Formula; Symmetry; System; experiment; Theory; Remark; Result
Gd3Tl5; Cmcm; -; -; r2SCAN meta-GGA; -; E_surf for the lowest-energy termination of the most easily formed face 0.71 J m-2
ilmenite-type ZnTiO3; R-3; (01-12) surface, against: water; -; r2SCAN+rVV10; -; "ionization potential (semilocal DFT) 6.90 eV; semilocal electron affinity χ = E_vac − EC 3.42 eV"
Sc3Se; No. 63; -; -; r2SCAN+rVV10; the magnetic order is undecided; "max. atomic moment 0.19 μ_B; magnetization 0.00 T; spin polarization ratio at the Fermi energy (absolute value) 0.00 %; ferromagnetic stabilization energy relative to the lowest competing magnetic order -1 meV per magnetic atom"
zinc-blende GaN; F-43m; -; -; a search for surface states (r2SCAN); -; computed surface Eg with a semi-local functional 1.96 eV
OSe15V16; No. 42; -; -; r2SCAN meta-GGA; -; "max. atomic moment 2.36 μ_B; magnetization 0.00 T; ferromagnetic stabilization energy relative to the lowest competing magnetic order -249 meV per magnetic atom"
Rh3Ti4; No. 139; -; -; r2SCAN meta-GGA; -; cell volume per atom 15.0 Å³ per atom
antiperovskite NNi3Zn (100); -; -; -; r2SCAN meta-GGA; on the NiZn side of (100), with the saddle 0.60 eV below the gas; dissociative adsorption barrier of gas-phase H2 (r2SCAN) 0 eV
B3HfTa (131); No. 63; -; -; BEEF-vdW, on RPBE's structures; -; H adsorption energy (BEEF-vdW) -0.80 eV
AsIrTe; No. 198; -; -; HSE06 hybrid DFT; -; computed minimum direct energy gap 2.01 eV
titanium(IV) carbonate; No. 205; -; -; HSE06 hybrid DFT; -; computed minimum direct energy gap 3.83 eV
Ba3N4O9Si6; No. 143; -; -; r2SCAN meta-GGA; -; "crystallographic density Dx 4.18 g/cm3; energy relative to competing phases -14 meV atom⁻¹; E_coh 6.22 eV atom⁻¹"
BaIn2O4; No. 14; H interstitial (H_i); -; a hydrogen-like model (on r2SCAN's band mass); a hydrogen-like estimate; "min(ET − EV, EC − ET) for the deepest defect level in DD-RSH-CAM 0.01 eV; Hi donor transition level below the CBM, calculated with DD-RSH-CAM 0.01 eV"
ordered CuIn0.5Al0.5SeS; No. 1; -; -; r2SCANh; -; formation energy -0.78 eV atom⁻¹
Sr3Si2As4; C2/c; element: Li; -; the filling of voids (r2SCAN); -; lithium uptake in atoms per formula unit 2
T′-La2PdO4; I4/mmm; no spin; -; r2SCAN meta-GGA; -; formation energy -2.82 eV atom⁻¹
Sb4ThY3; No. 65; -; -; r2SCAN+rVV10; -; "degree of elongation of the equilibrium particle shape 1.03; flatness of the Wulff polyhedron 1.002; surface area fraction of the dominant form on the equilibrium crystal shape 67 %; ⟨γ⟩_Wulff 0.76 J m-2; formation energy ΔEf for a 5 nm crystallite -1.122 eV atom⁻¹; sphericity of the equilibrium crystal shape 0.81"
wurtzite-stannite copper cadmium germanium sulfide; No. 31; -; density = 4.595 g/cm³ (wurtz-stannite, 300 K, X-ray); r2SCAN meta-GGA; -; "crystallographic density Dx 4.62 g/cm3; energy relative to competing phases -3 meV atom⁻¹; E_coh 3.58 eV atom⁻¹"
scandium tellurate; No. 150; -; -; r2SCAN+D4; -; B0 171 GPa
In2S4Sn; No. 12; -; -; a search for surface states (r2SCAN); -; computed surface Eg with a semi-local functional 0.50 eV
InTcZr2; No. 123; -; -; r2SCAN meta-GGA; -; "crystallographic density Dx 8.23 g/cm3; energy relative to competing phases -8 meV atom⁻¹; E_coh 5.47 eV atom⁻¹; DOS at EF 0.26 per eV per atom"
La3O6V; No. 36; -; -; r2SCAN+U; -; "crystallographic density Dx 5.85 g/cm3; energy relative to competing phases 64 meV atom⁻¹"
AlFeO5P; No. 14; gap: HSE06, wavelength: 589, thickness: 500; -; r2SCAN+U with independent particles and HSE06's gap, at long wavelengths; -; "independent-particle refractive index in the long-wavelength limit 1.61; static birefringence Δn (IPA) 0.024"
Ru2SbSc; No. 225; -; -; r2SCAN meta-GGA; -; total magnetic moment per atom 0.00 μ_B/atom
Ba3Nb16O23; Cmmm; (010) surface; -; r2SCAN meta-GGA; -; WF 2.45 eV
NiPRh (111); No. 129; no spin; -; r2SCAN meta-GGA; -; surface energy 1.60 J m-2
MgAu5Ga; P4/mmm; -; -; r2SCAN meta-GGA; -; B0 121 GPa
Sr2Ir3O8; C2/m; (100) surface; -; RPBE; -; CO adsorption energy using the revised PBE functional of Hammer, Hansen and Nørskov -1.062 eV
Ag2CdS4Si; No. 121; temperature: 300, carriers: electrons, doping: 19; Ag2CdS4Si (Pmn21): band gap = 2.56 eV (powder, diffuse reflectance); r2SCAN meta-GGA; -; computed E_gap with SO coupling 2.06 eV
G-type praseodymium pyrosilicate; -; -; -; HSE06 (on a learned potential's structures, which DFT didn't relax again where its forces were small, with any size correction from that potential's own relaxations, and in HSE06's lattice); -; lowest barrier to long-range interstitial Cu migration with the HSE06 hybrid functional 0.186 eV
yttrium vanadate; No. 141; -; -; a search for hops corrected in HSE06 (with a learned potential, which alone relaxed some or all structures); -; lowest barrier to long-range interstitial Cu migration with the HSE06 hybrid functional 0.054 eV
Ga16WTe8Se31; Cm; -; -; HSEsol; -; total magnetic moment per atom 0.00 μ_B/atom
ordered Ga1.75Al0.25O3; No. 2; -; -; G₀W₀@r2SCAN; -; computed G₀W₀ quasiparticle band gap 5.24 eV